First-principles data

| crystal | space group | case | functional | remark | volume per atom [Å³ per atom] | experimental value |
|---|---|---|---|---|---|---|
| Ru2FeSn | Fm-3m | - | PBE | doubtful | 15.1 | volume = 14.91 Å³/atom (diffraction) |
| Hf2CSi | Pmmn | at 3 GPa | PBEsol | - | 15.0 | - |
| WCu | No. 221 | - | PBE | - | 13.9 | - |
| ordered W₀.₂₅Mo₀.₇₅N | No. 186 | - | PBEsol | - | 9.9 | - |
| Sr₂BiTaO₆ | No. 25 | at 2 GPa | PBEsol | - | 16.1 | - |
| LaYAl₂O₆ | No. 121 | (001) in-plane biaxial strain of -0.5% | r²SCAN | - | 10.4 | - |
| PbCaFeTaO₆ | No. 216 | - | MACE-MPA-0 (machine-learned potential) | - | 12.9 | - |
| Nb₂Mo₄IrPt | No. 6 | -1.6% [010] uniaxial strain | r²SCAN | - | 15.9 | - |
| HgCr₂O₅ | No. 63 | - | PBE+U | - | 14.6 | - |
| ordered Mg₀.₅Zn₀.₅ | No. 221 | - | LDA | - | 16.3 | - |
| ordered Ga₁.₅In₀.₅O₃ | No. 146 | - | GFN1-xTB (tight binding) | - | 11.1 | - |
| Cu6SnSb | Pmm2 | - | rev-vdW-DF2 | - | 15.1 | - |